crystal  symmetry  system  functional  remark  result  lab value
α-RbN3  -  -  r2SCAN+D3(BJ)  -  heat of formation -0.23 eV per atom  formation enthalpy -0.4184 kJ/mol, or -0.001084 eV/atom (298 K, tabulated standard enthalpy of formation)
γ-InSe  No. 160  ε = +3% along [1-100], all other strain components zero  r2SCAN+rVV10  -  calculated smallest valence-to-conduction band gap at the same k-point 0.552 eV  unstrained InSe (rhombohedral, R3m): smallest direct gap 1.35 eV
TiRuIr6  P4/mmm  -  MACE-MPA-0 (machine-learned potential)  without LO-TO splitting  ω_max(Γ) 196 cm⁻¹  -
Ga5PAs3Sb  No. 160  -  LAK  -  calculated smallest valence-to-conduction band gap at the same k-point 0.416 eV  -
Ag2Zn2AlGaTe6  No. 1  -  HSE  -  highest phonon frequency at q = 0 for the cell used in the calculation 328.9 cm⁻¹; ΔH_mix relative to AgZnGaTe3 (Cm) and AgZnAlTe3 (Cm) 0.180 meV per atom  -
Mg2Cu3S4Te  No. 160  uniaxially strained by -3% along [0001]  r2SCAN-L  -  DOS near E_F (about ±0.2 eV) 0.746 states/eV per atom  -
KAlSbH  No. 160  under biaxial strain of +2% in the (0001) plane, other dimensions fixed  r2SCAN+SOC  -  calculated band gap E_g 1.91 eV  -
CdSiO3  No. 148  -  GGA-PBEsol  -  lowest zone-centre optic mode frequency (negative when imaginary) 117.8 cm⁻¹; mean electronic dielectric constant ε_∞ 4.203; n_∞ (orientational average) 2.050; n_e − n_o 0.140  CdSiO3 (orthorhombic): refractive index 1.739 (at 589 nm, single value)
ordered GaSb0.4As0.6  No. 119  -  LAK  -  calculated smallest valence-to-conduction band gap at the same k-point 0.769 eV  GaSb0.4As0.6 (alloy, F-43m): band gap 0.95 eV (298 K, E0 transition; flash-evaporated films and bulk samples, optical measurement)
Ta2CrIr  No. 123  at 4 GPa  MACE-MPA-0 (machine-learned potential)  -  lowest zone-centre optic mode frequency (negative when imaginary) 88.84 cm⁻¹  -
TiNb2Au9  P-3m1  -  r²SCAN  doubtful: two programs disagree under PBEsol  density 15.51 g/cc; c-axis lattice parameter 7.179 angstrom  -
Nb3VC2N2  No. 166  -  r²SCAN  -  DOS near E_F (about ±0.2 eV) 0.542 states/eV per atom  -
Sc2InYN4  No. 99  -  r²SCAN  -  volume per atom 12.7 Å³ per atom  -
FeSi  Pm-3m  -1% biaxial strain in the (110) plane  GGA-PBEsol  -  calculated band gap E_g 0.00 eV  unstrained FeSi (B20, P213): band gap 0.06 eV (approximate value)
Ti3Sb  Pm-3n  -  HISS  -  DOS near E_F (about ±0.4 eV) 1.153 states/eV per atom; highest phonon frequency at q = 0 for the cell used in the calculation 359.0 cm⁻¹  -
In2TeS4  No. 12  under biaxial strain of -2.25% in the (001) plane, other dimensions fixed  MACE-MPA-0+D3(BJ) (machine-learned potential)  -  strain energy per atom 6.275 meV per atom; mean biaxial stress (tension positive) -1.819 GPa  -
ordered Si0.5Ge0.5  No. 187  -  GFN1-xTB (tight binding)  -  volume per atom 23.2 Å³ per atom  -
Zn5S2SeTe2  No. 8  (001) biaxial strain, ε = +1%  HSE  -  unit cell dimension a 13.68 angstrom; length of lattice vector b 4.124 angstrom; c-axis lattice parameter 9.964 angstrom; density 4.977 g/cc; average nearest-neighbor distance ⟨d_NN⟩ 2.434 angstrom; shortest Zn–neighbor distance in the first coordination shell 2.350 angstrom  -
ZrP  No. 160  -  r²SCAN  doubtful  electrical resistivity at 300 K 38.7 micro-ohm cm  -
RbHgScF6  P312  +2.4% uniaxial strain along [11-20]  GGA-PBEsol  -  calculated smallest valence-to-conduction band gap at the same k-point 3.370 eV  -
PbSn4Te5  R-3m  -  HISS  doubtful  m_e* 0.13 m₀  -
LaTlSe2  No. 166  -  LDA (VWN)  -  m_e* 1.14 m₀  -
LaZr3  No. 187  -  r²SCAN  -  volume per atom 25.9 Å³ per atom  -
SrCuPtGa2  No. 119  -  HSE  -  heat of formation -0.59 eV per atom  -
HfSnO4  C2/c  -  rev-vdW-DF2  -  heat of formation -2.78 eV per atom  -
ScTiO  No. 129  -  HSE  -  B_0 161 GPa  -
Lu2YAlO6  No. 148  in the La2YAlO6 lattice  DD-r2SCANH  -  calculated smallest valence-to-conduction band gap at the same k-point 6.294 eV  -
Nb2CN  No. 51  -  HSEsol  -  DOS near E_F (about ±0.2 eV) 0.365 states/eV per atom  -
GaAl2N3  No. 156  uniaxially strained by -2% along [0001]  GGA-PBEsol  -  volume per atom 10.7 Å³ per atom  -
ordered Mg0.75Hg0.25O  No. 25  -  rSCAN  -  DOS near E_F (about ±0.2 eV) 0.015 states/eV per atom  -
Pt2S2SeTe  No. 1  -  rVV10  -  DOS near E_F (about ±0.4 eV) 0.283 states/eV per atom  -
CaPdLiZn  No. 160  -  r²SCAN  -  density 4.456 g/cc; average nearest-neighbor distance ⟨d_NN⟩ 2.665 angstrom; unit cell dimension a 4.378 angstrom; c-axis lattice parameter 14.74 angstrom; avg. NN distance at the Li site (10 neighbors) 2.875 angstrom  -